{"compound": "Ti6CO2", "space_group": "Pnnm", "method": "r²SCAN", "formation energy from the elements [eV/atom]": -1.59}
{"compound": "yttrium tantalate(100)", "space_group": "Pmn2₁", "system": "8.9 Å thick film", "method": "r2SCAN+rVV10", "CBM depth below vacuum [eV]": 2.01}
{"compound": "LuMn₆Sn₆", "space_group": "P6/mmm", "experiment": "a = 5.508, c = 8.989 Å (powder X-ray diffraction)", "method": "r²SCAN", "lattice parameter a [Å]": 5.645, "unit-cell edge length c [Å]": 9.145}
{"compound": "SrCoRuGe₂", "space_group": "I4̄m2", "method": "r²SCAN", "V/N [Å3/atom]": 18.4}